Crystal & Space group & Case & experiment & Theory & Result \\
\hline
Ga$_{4}$SiC$_{4}$ & P6$_{3}$mc & biaxially strained by +0.75% in the (0001) plane & - & LDA & calculated direct gap E$_{g}$,dir 1.863 eV \\
C$_{18}$H$_{16}$S$_{2}$ & P2$_{1}$/c & - & volume 10.58 Å³/atom (300 K, diffraction) & SevenNet-l3i5+D3(BJ) (machine-learned potential) & cell volume per atom 9.9 A^3/atom \\
PbIn$_{2}$CoO$_{6}$ & R3 & - & - & r2SCAN & density 7.827 g/cc; mean nearest-neighbour (NN) spacing 2.104 angstrom; lattice parameter along the a axis 5.484 angstrom; cell parameter along the c axis 14.46 angstrom; mean bond length between the Pb site and its 6 nearest neighbours 2.224 angstrom \\
ZnHg$_{2}$PbTe$_{4}$ & I$\bar{4}$ & - & - & r2SCAN & formation energy -0.28 eV/atom \\